First-principles data

## arsenic monoselenide (As$_{4}$Se$_{4}$) (space group P2$_{1}$/c)
HSE06 results
calculated bandgap: 2.12 eV
measured: As4Se4 (amorphous): optical gap = 2.0 eV (approximate)

## Hg$_{7}$Cd$_{24}$ZnSe$_{32}$ (space group P$\bar{4}$3m)
r2SCAN+rVV10 results
magnetization M: 0.00 μ_B/atom

## Li$_{2}$CuZn$_{2}$ (space group R$\bar{3}$m)
r²SCAN results
elastic shear modulus: 31 GPa
E: 80 GPa

## Nb$_{5}$In$_{2}$ (space group I4/mmm)
r²SCAN results
Wulff-averaged surface energy: 1.93 J/m2
dominant facet family's share of the equilibrium crystal shape (ECS) area: 24 %
flatness of the Wulff construction: 1.13
degree of elongation of the equilibrium particle shape: 1
sphericity of the equilibrium crystal shape: 0.95
nanoparticle formation energy (size 5 nm): 0.222 eV/atom

## caesium graphite (CsC$_{8}$) (space group P6/mmm)
r²SCAN results
average volume per atom: 14.3 Å^3/atom

## orthorhombic dibarium diphosphate (012) surface
r2SCAN+rVV10 results
surface energy σ: 0.77 J/m2

## Ca$_{15}$Bi$_{32}$SnO$_{64}$ (space group Cm), non-spin-polarized
r2SCAN+rVV10 results
mass per unit volume: 7.38 g/cm^3
cohesive energy (E$_{coh}$): 4.54 eV/atom

## ordered CuAlTe$_{0.5}$S$_{1.5}$ (space group C2), point defect $\mathrm{P_{i}}$
r2SCAN, against HSE06's band edges results
donor depth below E$_{c}$: 1.53 eV
acceptor ionisation energy (E$_{A}$ − E$_{V}$): 1.45 eV
energy separation between the deepest defect level and the nearest band edge: 0.93 eV

## tantalum mononitride (TaN) (space group Fmmm), non-spin-polarized
r²SCAN results
average volume per atom: 10.7 Å^3/atom
measured: TaN (P6/mmm): volume = 11.28 Å³/atom (diffraction)

## Mg$_{3}$TiO$_{2}$(BO$_{3}$)$_{2}$ (space group Pmc2$_{1}$)
r²SCAN results
enthalpy of formation: -2.98 eV/atom

## ZrIr$_{2}$Si$_{2}$ (space group P4/nmm)
r²SCAN results
magnetization M: 0.00 μ_B/atom

## SrPt$_{5}$Si$_{2}$ (110) surface (space group Immm)
r²SCAN results
surface energy σ: 1.20 J/m2

## Fe2VSe3 (space group Pmmn)
r2SCAN+rVV10 results
remark: the magnetic order is undecided
magnetization M: 0.00 μ_B/atom

## CeHfO$_{4}$ (010) surface (space group C2/c)
r²SCAN results
remark: on (010), O next to Ce, H to Hf and O
H$_{2}$O dissociation barrier relative to the adsorbed molecule at the DFT level used: 0.39 eV
transition state energy E$_{TS}$ of H$_{2}$O cleavage (this trial's XC functional): -0.60 eV

## Ga3Se4 (space group R-3m)
r2SCAN+rVV10 results
elastic shear modulus: 22 GPa
E: 57 GPa

## Hf$_{3}$MnFe$_{8}$ (space group R3m), point defect $\mathrm{V_{Fe}}$ (q = 0)
r²SCAN results
change in net spin moment caused by a single vacancy: -1.55 Bohr magnetons